{"compound": "A15 trivanadium silicide", "system": "at 9 GPa", "method": "PBEsol", "D(E) averaged from about 0.2 eV below to about 0.2 eV above E_F [states/eV per atom]": 1.445}
{"compound": "K3NaI4", "space_group": "Pm-3m", "method": "r²SCAN", "orientationally averaged effective hole mass (harmonic average) [m0]": 0.974}
{"compound": "hcp cadmium metal", "method": "PBEsol", "remark": "without LO-TO splitting", "highest-frequency Γ mode without LO–TO splitting [cm⁻¹]": 93}
{"compound": "In₂AlP₃", "space_group": "P3m1, No. 156", "method": "PBEsol", "ρ [g cm⁻³]": 4.088, "nearest-neighbor distance averaged over all atoms [Å]": 2.450, "cell length a [Å]": 4.059, "c-axis length [Å]": 9.951, "mean P-site bond distance (CN = 4) [Å]": 2.488}
{"compound": "rock-salt yttrium monoselenide", "method": "LDA", "D(E) averaged from about 0.2 eV below to about 0.2 eV above E_F [states/eV per atom]": 0.469, "mean Fermi speed [10⁵ m/s]": 8.907, "G_Hill [GPa]": 39.00, "modulus of elasticity (Hill average) [GPa]": 102.8, "single-crystal elastic constant C11 [GPa]": 239.0, "single-crystal elastic constant C12 [GPa]": 21.44}
{"compound": "δ-titanium dihydride", "method": "PBE", "D(E) averaged from about 0.2 eV below to about 0.2 eV above E_F [states/eV per atom]": 0.587, "mean Fermi speed [10⁵ m/s]": 1.890, "ħω_p (directional average) [eV]": 2.881, "orientation-averaged ρλ product [10⁻¹⁶ Ω m²]": 10.78}
{"compound": "rock-salt rubidium hydride", "method": "PBEsol", "average volume per atom [Å3/atom]": 26.0, "measured": "volume = 27.35 Å³/atom (298 K, diffraction)"}
{"compound": "aluminum arsenide", "method": "PBEsol", "Poisson's ratio (Hill)": 0.267, "Vickers hardness H_V from an empirical formula [GPa]": 6.003, "aggregate compressional wave velocity V_P [km/s]": 5.809, "isotropic aggregate V_S [km/s]": 3.275, "Debye temperature Θ_D from the average sound velocity [K]": 382.4, "measured": "Poisson's ratio = 0.3 (zincblende), microindentation hardness = 500 kgf/mm² (sphalerite, 50 g load), longitudinal speed of sound = 5.7 km/s (approximate, derived from GaAs/AlAs superlattice line frequencies with elastic model, along growth axis, Raman folded acoustic phonons), Debye temperature = 416 K (single crystal)"}
{"compound": "c-boron arsenide", "system": "-1.5% uniaxial strain along [110]", "method": "PBEsol", "remark": "without LO-TO splitting", "highest-frequency Γ mode without LO–TO splitting [cm⁻¹]": 705, "measured": "unstrained BAs (zinc blende, F-43m): highest zone-centre phonon = 697.7 cm⁻¹ (single crystal, Raman spectroscopy)"}
{"compound": "BaSrMg₄Sb₄", "space_group": "C2/m, No. 12", "method": "PBEsol", "average volume per atom [Å3/atom]": 30.7}
{"compound": "B1 titanium monocarbide", "system": "-1.5% uniaxial strain along [111], other dimensions held", "method": "r²SCAN", "ρλ along the c-axis [10⁻¹⁶ Ω m²]": 20.99, "E(ε) − E(0) [meV per atom]": 3.608, "longitudinal stress in uniaxial tension (+) or compression (−) [GPa]": -7.740}
{"compound": "mixed-valence perovskite CsAuBr₃", "method": "PBEsol", "bulk modulus [GPa]": 17}
{"compound": "L12 YPd3", "space_group": "Pm-3m", "method": "PBEsol", "D(E) averaged from about 0.2 eV below to about 0.2 eV above E_F [states/eV per atom]": 0.585, "mean Fermi speed [10⁵ m/s]": 4.062, "G_Hill [GPa]": 61.86, "modulus of elasticity (Hill average) [GPa]": 162.7, "single-crystal elastic constant C11 [GPa]": 202.9, "single-crystal elastic constant C12 [GPa]": 118.3}
{"compound": "AlB₂P₂As", "space_group": "I4̄m2, No. 119", "system": "+1.5% uniaxial strain along [001], other dimensions held", "method": "LDA", "theoretical energy gap [eV]": 0.45}
{"compound": "WC-type molybdenum monocarbide", "system": "+1.5% uniaxial strain along [11-20]", "method": "r²SCAN", "electron-phonon coupling strength λ": 0.185, "mean free path l_e of conduction electrons at 300 K [nm]": 21.77, "measured": "unstrained MoC (phase not stated): electron–phonon coupling constant = 0.67"}
{"compound": "HgCdS2", "space_group": "P3m1", "method": "PBE+D4", "theoretical E_g^dir [eV]": 0.246}
{"compound": "MgCdSe₂", "space_group": "P3m1, No. 156", "method": "PBE", "theoretical E_g^dir [eV]": 1.418}
{"compound": "CsCl-type RuSi", "space_group": "Pm-3m", "method": "PET-OMat-S (machine-learned potential)", "remark": "without LO-TO splitting", "highest-frequency Γ mode without LO–TO splitting [cm⁻¹]": 230}
{"compound": "zinc-blende ZnS", "space_group": "F4̄3m, No. 216", "method": "PBEsol", "cell length a [Å]": 5.356, "ρ [g cm⁻³]": 4.213, "nearest-neighbor distance averaged over all atoms [Å]": 2.319, "shortest interatomic distance involving Zn [Å]": 2.319, "measured": "a = 5.41 Å (cubic, 300 K), density = 4.09 g/cm³ (sphalerite)"}
{"compound": "ScInGaN₃", "space_group": "P3m1, No. 156", "method": "PET-MAD-S 1.6 (machine-learned potential)", "single-crystal elastic constant C44 [GPa]": 96.32, "Poisson's ratio (Hill)": 0.294, "aggregate compressional wave velocity V_P [km/s]": 7.207, "isotropic aggregate V_S [km/s]": 3.891, "Debye temperature Θ_D from the average sound velocity [K]": 580.6}
{"compound": "HfZr2N3", "space_group": "P-3m1", "method": "PET-OMat-S (machine-learned potential)", "G_Hill [GPa]": 131.8, "modulus of elasticity (Hill average) [GPa]": 334.2, "single-crystal elastic constant C11 [GPa]": 407.5, "single-crystal elastic constant C12 [GPa]": 143.9, "single-crystal elastic constant C13 [GPa]": 172.0, "single-crystal elastic constant C33 [GPa]": 372.3}
{"compound": "In₄P₃As", "space_group": "P4̄m2, No. 115", "method": "PBEsol", "average volume per atom [Å3/atom]": 26.1}
{"compound": "InAl2P2As", "space_group": "P3m1", "method": "PET-OMat-S (machine-learned potential)", "single-crystal elastic constant C44 [GPa]": 33.63, "Poisson's ratio (Hill)": 0.268, "Vickers hardness H_V from an empirical formula [GPa]": 5.683, "aggregate compressional wave velocity V_P [km/s]": 5.745, "isotropic aggregate V_S [km/s]": 3.234, "Debye temperature Θ_D from the average sound velocity [K]": 373.9}
{"compound": "TiNb₂N₃", "space_group": "P6̄m2, No. 187", "method": "PBEsol", "theoretical energy gap [eV]": 0.00}
{"compound": "diamond cubic Si", "space_group": "Fd-3m", "method": "SCC-DFTB (tight binding)", "average volume per atom [Å3/atom]": 20.3, "measured": "volume = 20.02 Å³/atom (diffraction)"}
{"compound": "InAlN₂", "space_group": "Pmc2₁, No. 26", "system": "on the lattice of GaAlN2", "method": "LDA", "conduction-band effective mass [m0]": 0.26}
{"compound": "tetragonal PTO", "system": "at 10 GPa", "method": "LDA", "average volume per atom [Å3/atom]": 11.4, "measured": "PbTiO3 (P4mm) at ambient pressure: volume = 12.66 Å³/atom (90 K, diffraction)"}
{"compound": "chalcopyrite copper gallium telluride", "method": "LDA", "average volume per atom [Å3/atom]": 26.7}
{"compound": "perovskite KTO", "method": "HSE06@PBE", "theoretical energy gap [eV]": 3.91, "measured": "band gap = 3.5 eV (powder, diffuse reflectance)"}
{"compound": "MgAgAs-type LuNiSb", "method": "PET-OMAD-S (machine-learned potential)", "G_Hill [GPa]": 54.23, "modulus of elasticity (Hill average) [GPa]": 139.2, "single-crystal elastic constant C11 [GPa]": 205.4, "single-crystal elastic constant C12 [GPa]": 57.98, "single-crystal elastic constant C44 [GPa]": 44.07, "Poisson's ratio (Hill)": 0.283}
{"compound": "aluminum", "method": "PBEsol", "bulk modulus [GPa]": 83, "measured": "bulk modulus = 76 GPa (fcc, 298 K, from elastic constants)"}
{"compound": "ScInAlN₃", "space_group": "P3m1, No. 156", "system": "+1% uniaxial strain along [0001]", "method": "PBEsol", "remark": "without LO-TO splitting", "highest-frequency Γ mode without LO–TO splitting [cm⁻¹]": 658}